First-principles data

Crystal	Space group	Case	Theory	Result	observed
orthorhombic MgCdHf2O6	Amm2	-	DFT-LDA	hole conductivity effective mass (directional harmonic mean) 0.832 m₀	-
rhombohedral Cd4BeTe5	R3m	-	hybrid DFT (HSE06)	lowest optical-branch frequency at the BZ center (negative for an imaginary mode) 23.11 1/cm	-
CaSnO3	R-3	+2% biaxial strain in the (0001) plane, other dimensions held	hybrid DFT (HSE06)	theoretical VBM–CBM gap 4.4 eV	unstrained CaSnO3 (R-3): band gap 4.4 eV (powder, optical absorption)
Mg2Y3Sn	P-3m1	-	DFT (PBEsol)	C33 121.4 GPa; C44 25.32 GPa; free-carrier plasma energy averaged over all directions 2.489 eV; basal-plane Drude plasma energy ħω_p 2.185 eV; Drude plasma energy ħω_p along the c axis 3.006 eV; orientation-averaged ρλ product 25.95 10⁻¹⁶ Ω m²	-